Computed values

Au8SF6 [R-3] was studied in PET-MAD-S 1.6+D3(BJ) (machine-learned potential), where its enthalpy of formation equals -0.51 eV/atom.
ordered In0.25Al0.5Ga0.25P0.75Sb0.25 [Imm2] was studied in DFT (PBEsol), where its enthalpy of formation equals -0.28 eV/atom.
Ba2TaPbO6 [P4/mmm] was studied in hybrid DFT (HSE06), where its enthalpy of formation equals -2.40 eV/atom.
Pt2Al3 [P63/mmc] was studied in DFT (PBEsol), where its enthalpy of formation equals -0.80 eV/atom. In the lab, Pt2Al3 (P-3m1) shows a formation enthalpy of -475 kJ/mol (quoted from the de Boer and Pretorius compilations).
Ag2HgGeTe4 [Pmn2_1] was studied in DFT (r2SCAN), where its enthalpy of formation equals -0.13 eV/atom.
Within DFT (r2SCAN), Zn2Cd2SSe3 [P-421m] is found to have an enthalpy of formation of -0.80 eV/atom.
Within SevenNet-0 (machine-learned potential), LiCa2RuO6 [I4/m] is found to have an enthalpy of formation of -1.90 eV/atom.
SnH3Br [Pmn2_1] was studied in TM (remark: doubtful: it includes the strain energy of another functional's geometry), where its enthalpy of formation equals -0.10 eV/atom.
Within r2SCAN+D3(BJ), VMo3S7Se [Cm] is found to have an enthalpy of formation of -1.02 eV/atom.
Within DFT (PBEsol), Y4SnTe4 [C2/m] is found to have an enthalpy of formation of -1.30 eV/atom.
Ba2Zn2As2O [I4/mmm] was studied in MS-PBEl (remark: doubtful: it includes the strain energy of another functional's geometry), where its enthalpy of formation equals -0.92 eV/atom.
ordered NaAl0.5Ga0.5S0.5Se1.5 [P1] was studied in WC (remark: doubtful: it includes the strain energy of another functional's geometry), where its enthalpy of formation equals -0.97 eV/atom.
PbSiGe2 [Pmm2] was studied in DFT (r2SCAN), where its enthalpy of formation equals 0.22 eV/atom.
Au4Ge [P4/nbm] was studied in DFT (PBEsol), where its enthalpy of formation equals 0.06 eV/atom.
Within MACE-MPA-0 (machine-learned potential), Ga3AuO6 [P-1] is found to have an enthalpy of formation of -1.50 eV/atom.
CaMg2NiSe4 [Fmmm] was studied in hybrid DFT (HSE06), where its enthalpy of formation equals -1.35 eV/atom.
CdAsP [C2] was studied in RPA@r2SCAN, where its enthalpy of formation equals -0.11 eV/atom.
Within DFT (PBEsol), Ca4N2HBr [R-3m] is found to have an enthalpy of formation of -1.22 eV/atom.
Y4LuP5 [I4/m] was studied in WC (remark: doubtful: it includes the strain energy of another functional's geometry), where its enthalpy of formation equals -1.68 eV/atom.
Within optB88-vdW, CuAuSn6 [R-3] (remark: doubtful: it includes the strain energy of another functional's geometry) is found to have an enthalpy of formation of 0.00 eV/atom.
Hf4AuCu2Ga [R-3m] was studied in DFT (r2SCAN), where its enthalpy of formation equals -0.26 eV/atom.
Within MACE-MPA-0 (machine-learned potential), CeNi [Cmcm] (remark: doubtful: it relaxed to a cell whose proportions differ from the given one's by over 8%) is found to have an enthalpy of formation of -0.31 eV/atom. Measurements on it find a formation enthalpy of -60.6 kJ/mol (CrB type).
Within DFT (LDA), NaInAs [P-1] is found to have an enthalpy of formation of -0.37 eV/atom.
ordered Hg0.5Cd0.5S0.75Te0.25 [Cm] was studied in DFT (r2SCAN), where its enthalpy of formation equals -0.43 eV/atom.